First-principles data

At the PET-OMat-S (machine-learned potential) level, NiCoIrNb (Pmmm) (remark: without LO-TO splitting) shows a highest phonon wavenumber at q = 0 (without LO–TO splitting) of 240 1/cm.
In the lab, CdS (F-43m) shows a highest zone-centre phonon of 246 cm⁻¹ (film, 4.1 nm, 100 K, in situ resonant Raman). At the r2SCAN level, CdS (P6$_{3}$mc) (at the lattice parameters of CdSe) (remark: without LO-TO splitting) shows a highest phonon wavenumber at q = 0 (without LO–TO splitting) of 246 1/cm.